DFT results

## Sc2AlN3 in P-3m1
hybrid DFT (HSE06) results
calculated E_g: 1.3 eV

## wurtzite AlN
hybrid DFT (HSE06) results
calculated E_g: 5.5 eV
observed: band gap = 6.2 eV (2H, direct)

## GeSi7 in Pm
DFT (PBE) results
calculated E_g: 0.6 eV

## KBr in Pm-3m
HSE06@PBE results
calculated E_g: 5.2 eV
observed: KBr (Fm-3m): band gap = 7.4 eV

## Zn2Ge in Fd-3m
DFT (PBEsol) results
calculated E_g: 0.0 eV

## Pt7Ge2Si2 in P3m1
DFT (r2SCAN) results
calculated E_g: 0.0 eV

## Bi2RuFeO6 in Pmm2
DFT (PBE) results
remark: doubtful
calculated E_g: 0.0 eV

## Ge2SbScTe5 in P3m1, biaxial ε_∥ = +1.2%, (0001) plane
PBE0 results
calculated E_g: 1.2 eV

## WNbO4 in Cmmm
PW91 results
calculated E_g: 0.0 eV

## vacancy-ordered double perovskite Cs2TeCl6
HSE06@PBE results
calculated E_g: 3.4 eV
observed: optical gap = 3.15 eV (powder, 300 K, UV-vis absorption)

## BaSnHf2O6 in Amm2
DFT (PBE) results
calculated E_g: 3.5 eV

## K3B2Ta2NbO12 in Amm2
PBE0 results
calculated E_g: 4.5 eV

## A15 V3Si, under biaxial strain of +1% in the (111) plane, other dimensions fixed
DFT (PBEsol) results
calculated E_g: 0.0 eV
observed: unstrained V3Si (Pm-3n): band gap = 0 eV (a metal, no gap)

## SnTiO2Se in Pmm2, at 15 GPa
hybrid DFT (HSE06) results
calculated E_g: 0.0 eV

## W2O3Te3 in Cmm2, at 4 GPa
DFT (PBEsol) results
calculated E_g: 0.0 eV

## SnSi5C6 in P3m1, under uniaxial strain of +0.8% in the [0001] direction
PBE0@PBE results
calculated E_g: 2.3 eV

## Sn5Ge5Si2 in Cm, [100], [010] shear strain component = +3.6%
PBE+D3(BJ) results
calculated E_g: 0.0 eV

## w-BN in P63mc, +1.2% biaxial strain in the (0001) plane
GW (G₀W₀@PBE) results
calculated E_g: 6.9 eV
observed: unstrained BN (phase not stated): band gap = 6.4 eV (300 K, indirect)

## hexagonal Ta5Si3, biaxial ε_∥ = -1%, (0001) plane
r2SCAN+rVV10 results
calculated E_g: 0.0 eV
observed: unstrained Ta5Si3 (hexagonal, P63/mcm): band gap = 0 eV (metallic, no gap)

## ScAlN2 in P3m1, on the lattice of InAlN2
GW (G₀W₀@PBE) results
calculated E_g: 4.3 eV

## KPb2AsF2 in P-6m2, at 2 GPa
DFT (PBEsol) results
remark: doubtful: the gap is so narrow that the bands may be crossed or inverted
calculated E_g: 0.1 eV

## Co2SSe in P4mm
DFT (PBE) results
calculated E_g: 0.0 eV

## La4YLuO9 in Cm, biaxial ε_∥ = +1%, (100) plane
DFT (PBEsol) results
calculated E_g: 3.9 eV

## SrBaZr2O6 in Pmm2
HSE06@PBE results
calculated E_g: 5.1 eV